Simulation summary

Within PBE, a neutral indium vacancy in monoclinic InN4Sc2Y [P2/m, No. 10] (32-atom cell) (remark: doubtful: the moment doesn't fit the electron count, so bands are partly filled on this k-mesh) is found to have a calculated widest gap near the Fermi level of 0.746 eV and a calculated gap between filled and empty levels of 0.000 eV.
A neutral zirconium vacancy in tetragonal GeSbZr [P4/nmm, No. 129] (24-atom cell, from the pure elements) was studied in PBEsol, where its formation energy equals 4.1 eV.
Within PET-OMAD-S (machine-learned potential), hexagonal C2SiTi [P6_3mc, No. 186] is found to have an elastic constant C44 of 49.78 GPa, a Poisson's ratio (Hill average) of 0.309, a longitudinal speed of sound in a polycrystal of 8.926 km/s, a transverse speed of sound in a polycrystal of 4.692 km/s and an elastic Debye temperature of 689.5 K.
Within PET-OMat-S (machine-learned potential), cadmium at the scandium position (site 1 of 3) in monoclinic GaN6Sc5 [C2/m, No. 12] (1 in 10) is found to have a substitution energy of 6.3 eV.
Neutral antisite yttrium on the barium sublattice in cubic double perovskite Ba2NbO6Y (30-atom cell) was studied in PBEsol, where its calculated widest gap near the Fermi level equals 2.840 eV and its calculated gap between filled and empty levels equals 0.000 eV. Experiment gives undoped Ba2NbO6Y (Fm-3m) a band gap of 3.8 eV (powder, diffuse reflectance).
Within HSE03, the (110) facet of tetragonal S2Ti [I-42d, No. 122] (7.6 Å film) is found to have a calculated smallest direct gap of 1.738 eV.
Within r2SCAN, an ultrathin sheet of Hf4S4Se3Te is found to have a mean distance to the nearest neighbour of 2.599 Å, a height between the outermost atoms of 3.483 Å, a lattice constant a of 7.453 Å, a lattice constant b of 12.89 Å, a mean distance from Se to its 3 nearest neighbours of 2.662 Å and a mean distance from Te to its 3 nearest neighbours of 2.886 Å.
Within PBEsol, an ultrathin sheet of tetragonal Fe2SSe [P4mm, No. 99] (4 layers) (remark: doubtful) is found to have a work function of 4.8 eV.
A neutral Ti vacancy (next to 2 C and 4 N) in Ti3CN2 [P21/m] (24-atom cell, from the pure elements) was studied in LDA, where its formation energy equals 5.8 eV.
Within B3LYP, perovskite F3KMg is found to have a calculated widest gap near the Fermi level of 9.842 eV and a calculated gap between filled and empty levels of 9.842 eV.
The (11-20) facet of trigonal AlGaIn2N4 [P3m1, No. 156] (5.1 Å film) was studied in HSE06@PBE, where its calculated smallest direct gap equals 1.570 eV.
The (001) facet of scheelite-type INaO4 (14.7 Å film) was studied in PBE (remark: doubtful: it includes the strain energy of another functional's geometry), where its surface energy equals 0.1 J/m².